DFT results

La<sub>2</sub>InGe [Amm2, No. 38]; SevenNet-0 (machine-learned potential) (remark: without LO-TO splitting); top optical phonon: 131 cm-1
ZnAl<sub>2</sub>Se<sub>4</sub> [I-42m, No. 121]; HSE06; theoretical smallest direct gap: 3.065 eV; vs experiment: ZnAl2Se4 (I-4): band gap 3.52 eV (at 13 K, by optical spectroscopy, on a single crystal)
Li2SnO3 [Cmc21]; r²SCAN; energy of formation: -1.97 eV/atom
TaGe<sub>2</sub> [Fddd, No. 70]; PET-OMat-S (machine-learned potential) (remark: without LO-TO splitting); top optical phonon: 258 cm-1
Fe<sub>2</sub>Pd<sub>3</sub>Au [P4/mmm, No. 123]; HSE06; theoretical band gap: 0.00 eV
L12 Fe3Ga [Pm-3m]; HISS; net moment: 2.12 μB/atom
Pt<sub>3</sub>Al [Pm-3m, No. 221]; HISS+SOC; density of states within about 0.2 eV of the Fermi level: 0.473 states/eV per atom; mean Fermi velocity: 4.253 10⁵ m/s
Fr<sub>2</sub>TlInCl<sub>6</sub> [Fm-3m, No. 225]; r²SCAN; lattice constant a: 11.14 Å; density: 4.702 g/cm³; mean distance to the nearest neighbour: 2.863 Å
FrRb2I2Br [Cm]; HLE16; theoretical band gap: 5.55 eV
ferroelectric LiNbO<sub>3</sub>, (11-20)-plane biaxial strain: -1%; evGW@r²SCAN; theoretical smallest direct gap: 5.970 eV; vs experiment: unstrained LiNbO3 (R3c): smallest direct gap 4.0 eV (single crystal, 298 K, direct transition)
ZnGeN2 [I-42d], +0.5% biaxial strain in the (001) plane; r²SCAN; strain normal to the (001) plane: -0.563 %
chalcopyrite ZnSnAs<sub>2</sub>, -0.8% [001] uniaxial strain; M08-SO; theoretical smallest direct gap: 1.913 eV; vs experiment: unstrained ZnSnAs2 (I-42d): band gap 0.7 eV (polycrystal, thermal gap from Arrhenius slope of high-temperature conductivity)